Calculated properties

| Compound | Symmetry | Case | expt. | Theory | Remark | Result |
|---|---|---|---|---|---|---|
| cesium scandium molybdate (CsScMo2O8) | P-3m1, #164 | under uniaxial strain of -1% in the [1-100] direction | - | DFT (PBE) | - | strain energy 0.373 meV atom⁻¹; uniaxial stress (tension positive) -0.607 GPa |
| magnesium germanium nitride (MgGeN2) | P3m1, #156 | ε_biax = -1% in the (0001) plane | unstrained MgGeN2 (Pna21): density 4.41 g/cm³ (X-ray density, X-ray powder diffraction) | DFT (PBEsol) | - | unit-cell edge length a 3.177 Å; length of lattice vector c 5.395 Å; mass density 4.400 g/cm³; mean nearest-neighbor separation 1.868 Å; smallest first-neighbour distance of germanium 1.755 Å; longest Ge–neighbour distance in the first coordination sphere 1.984 Å |
| strontium titanate (SrTiO3) | P4mm, #99 | at p = 20 GPa | SrTiO3 (Pm-3m) at ambient pressure: volume 11.91 Å³/atom (diffraction) | DFT (PBEsol) | - | cell volume per atom 10.8 Å^3/atom |
| Ga2CO | P3m1 | - | - | HSEsol | - | calculated band gap 0.00 eV |
| Al2GaSb2As | Imm2, #44 | - | - | DFT (PBE) | - | ΔEf -0.23 eV per atom |
| AlBNAs | P3m1 | - | - | rev-vdW-DF2 | - | ΔEf -0.33 eV per atom |
| Al5CuRu4 | P-6m2, #187 | - | - | DFT (PBE) | - | calculated band gap 0.00 eV |
| GeSb2Se4 | I-4m2 | - | - | DFT (PBEsol) | - | ΔEf -0.18 eV per atom |
| rutile niobium dioxide | - | - | - | DFT (PBE) | - | density of states within about 0.2 eV of the Fermi energy 0.525 states/eV per atom |
| ordered ZnS0.5Se0.25Te0.25 | P3m1, #156 | - | - | PET-OMat-S (machine-learned potential) | - | ΔEf -0.65 eV per atom |
| BiInNi2 | P4mm, #99 | - | - | DFT (PBEsol) | - | lowest zone-center optical phonon frequency (negative if imaginary) 58.14 cm⁻¹ |
| ZrO2 | Pca21 | +2% biaxial strain in the (001) plane, other dimensions held | unstrained ZrO2 (monoclinic, P21/c): smallest direct gap 5.3 eV (electron energy loss spectroscopy) | HSE06@PBE | - | calculated minimum direct band gap 6.073 eV |
| wurtzite lithium fluoride | P6_3mc, #186 | - | - | DFT (PBE) | - | relative energy (rocksalt phase = 0) -5.38 meV atom⁻¹ |
| GeHf3C3Sn | P3m1, #156 | at p = 6 GPa | - | DFT (PBEsol) | - | unit-cell edge length a 3.807 Å; length of lattice vector c 10.70 Å; mass density 9.434 g/cm³; mean nearest-neighbor separation 2.224 Å |
| ordered W0.5Mo0.5S1.5Se0.5 | P3m1, #156 | under uniaxial strain of -1.5% in the [0001] direction | - | PBE+D3(BJ) | without LO-TO splitting | ω_max(Γ) 462 cm⁻¹ |
| ordered Ga0.6Al0.4P0.8As0.2 | Cm, #8 | - | - | DFT (PBEsol) | - | cell volume per atom 20.7 Å^3/atom |
| Al6CuIrMo | I4mm, #107 | - | - | DFT-LDA | - | density of states within about 0.2 eV of the Fermi energy 0.407 states/eV per atom |
| beta-tin Si | I41/amd | +1% biaxial strain in the (001) plane | - | DFT (PBEsol) | - | out-of-plane strain ε⊥ for the (001) orientation -1.129 % |
| high quartz (silica) | - | ε_biax = +1.5% in the (10-10) plane | unstrained SiO2 (P6222): volume 13.23 Å³/atom (diffraction) | Vashishta (force field) | - | cell volume per atom 13.6 Å^3/atom |
| cubic zinc indium sulfide | - | - | volume 21.21 Å³/atom (diffraction) | DFT (PBEsol) | - | cell volume per atom 21.1 Å^3/atom |
| WTiNb2Ta2N6 | P-6, #174 | - | - | PET-OMat-S (machine-learned potential) | - | B0 281 GPa |
| Pd2NI | P42 | - | - | DFT (PBE) | - | cell volume per atom 21.9 Å^3/atom |
| ordered Hg0.25Zn0.75S0.5Se0.5 | Amm2, #38 | - | - | PBEsol+D3 | - | calculated minimum direct band gap 0.748 eV |
| HT-clinoenstatite magnesium metasilicate | - | under uniaxial strain of +2% in the [001] direction | unstrained MgSiO3 (enstatite, Pbca): band gap 8.8 eV (300 K, normal-incidence specular reflectance) | PBEsol0 | - | calculated minimum direct band gap 6.998 eV |